formula; symmetry; case; method; remark; result; measured
Bi2Te2Se; -; sheet; HSE06@PBE; -; valence band maximum below the vacuum level 5.51 eV; -
La3ScO6; Cm; -; BLYP+D3(BJ)-ATM; -; average volume per atom 16.0 Å3/atom; -
Ge3C; P63mc; +1.5% biaxial strain in the (0001) plane; GGA-PBE; -; lattice strain Δd/d0 of the (0001) planes -0.554 %; -
CdH2O2; -; sheet; HSE; -; calculated Eg 3.70 eV; -
Zr3Ti3C2N4; Cm; +3% uniaxial strain along [010], other dimensions held; r²SCAN; -; "N(E) within ~0.4 eV of EF 0.344 states/eV per atom; E(ε) − E(0) 14.13 meV per atom; axial stress under uniaxial loading (tensile positive) 13.45 GPa"; -
NbSiC2; P3m1; -; GGA-PBE; -; "a-axis length 3.219 Å; unit-cell parameter c 11.02 Å; D_calc 4.870 g/cm3; average nearest-neighbor distance 1.975 Å; shortest bond length from Nb to its first coordination sphere 2.030 Å; longest Nb–X distance (X = first-shell neighbor) 2.190 Å"; -
TiHfSi; P63/mmc; -; GGA-PBEsol; -; "C44 87.92 GPa; Hill-averaged Poisson ratio 0.259; longitudinal acoustic velocity (polycrystalline average) 5.499 km/s; vt (polycrystal) 3.138 km/s; Debye temperature derived from elastic moduli 410.4 K"; -
La2Zn2CrO7; P-421m; -; PBE+U; -; maximum spin magnetic moment on a single atom 1.980 μB; -
WReSnSe6; Cm; +2% biaxial strain in the (001) plane; PBE+D3(BJ); -; "longest W–X distance (X = first-shell neighbor) 2.632 Å; lattice strain Δd/d0 of the (001) planes -0.988 %"; -
TiMoS2Se2; P3m1; -; PBE+D3(BJ); -; formation energy -0.97 eV atom⁻¹; -
Cu2InAlO4; P-3m1; -; PBE+U; -; electron effective mass 0.37 mₑ; -
GeSi2; P3m1; -; GFN1-xTB (tight binding); -; average volume per atom 22.7 Å3/atom; -
Ca2PbSnO6; P4/mmm; -; SevenNet-l3i5 (machine-learned potential); without LO-TO splitting; maximum zone-center phonon frequency (no LO-TO splitting) 713 1/cm; -
LiBiHf2O6; I-42m; -; MACE-MPA-0 (machine-learned potential); without LO-TO splitting; maximum zone-center phonon frequency (no LO-TO splitting) 799 1/cm; -
Na3OI; Pm-3m; +1.2% biaxial strain in the (001) plane; DFT-LDA; -; "E(ε) − E(0) 1.362 meV per atom; average in-plane normal stress (+ tensile, − compressive) 0.909 GPa"; -
rock-salt ScN; Fm-3m; -; DFT-LDA; -; average volume per atom 10.9 Å3/atom; volume = 11.39 Å³/atom (diffraction)
GeSSe; Cc; -2% uniaxial strain along [001]; HSE; -; calculated lowest direct bandgap 2.901 eV; -
Ta3MoSe6; R3; -; PET-OMAD-S (machine-learned potential); without LO-TO splitting; maximum zone-center phonon frequency (no LO-TO splitting) 282 1/cm; -
TaNb2CN2; P3m1; -; GGA-PBE; doubtful: it includes the strain energy of another functional's geometry; formation energy -1.02 eV atom⁻¹; -
BiO2; P42/mnm; at 4 GPa; GGA-PBEsol; -; N(E) within ~0.2 eV of EF 0.366 states/eV per atom; -
Sn3GeSi2N8; Pm; -; GGA-PBEsol; doubtful; harmonic average of the effective mass of holes over crystal directions 1.942 mₑ; -
NaLiClBr; R3m; -; GW (G0W0@PBE); -; calculated lowest direct bandgap 7.000 eV; -
Ge2SbNbO6; Amm2; -; MACE-MPA-0 (machine-learned potential); -; lowest zone-centre optic mode frequency (negative when imaginary) -225.1 1/cm; -
Sr2HfSnO6; P4/mmm; -; GGA-PBEsol; -; calculated Eg 2.70 eV; -
In2GaYN4; Pm; +2% uniaxial strain along [001]; r²SCAN; -; "a-axis length 5.468 Å; b lattice parameter 3.499 Å; unit-cell parameter c 6.322 Å; D_calc 6.101 g/cm3; average nearest-neighbor distance 2.077 Å; shortest bond length from In to its first coordination sphere 2.157 Å"; -
Fe4SnGe7; Amm2; +2% biaxial strain in the (100) plane; GGA-PBEsol; -; "N(E) within ~0.4 eV of EF 0.535 states/eV per atom; spin polarisation in the vicinity of the Fermi level -23.46 %; maximum spin magnetic moment on a single atom 1.336 μB; E(ε) − E(0) 9.654 meV per atom; average in-plane normal stress (+ tensile, − compressive) 5.415 GPa"; -
Fe5Ni; P-6m2; -; MACE-MPA-0 (machine-learned potential); not the ground state; bulk modulus 53 GPa; -
YAgV2O6; Pmn21; -; r²SCAN; -; maximum spin magnetic moment on a single atom 0.990 μB; -
Y4Sb2Te3; P-43m; at 8 GPa; r²SCAN; -; "a-axis length 6.731 Å; D_calc 5.348 g/cm3; average nearest-neighbor distance 2.901 Å; shortest bond length from Sb to its first coordination sphere 2.875 Å; longest Sb–X distance (X = first-shell neighbor) 2.954 Å; (V − V0)/V0 -17.62 %"; -
Sb4SeTe5; Cm; at 2 GPa; rev-vdW-DF2; -; average volume per atom 29.8 Å3/atom; -
CaMgNH; I41md; +0.75% biaxial strain in the (100) plane; DFT-LDA; -; "E(ε) − E(0) 0.723 meV per atom; average in-plane normal stress (+ tensile, − compressive) 1.200 GPa"; -
Ni2HgSi; P4/mmm; at 8 GPa; PET-OMat-S (machine-learned potential); without LO-TO splitting; maximum zone-center phonon frequency (no LO-TO splitting) 342 1/cm; -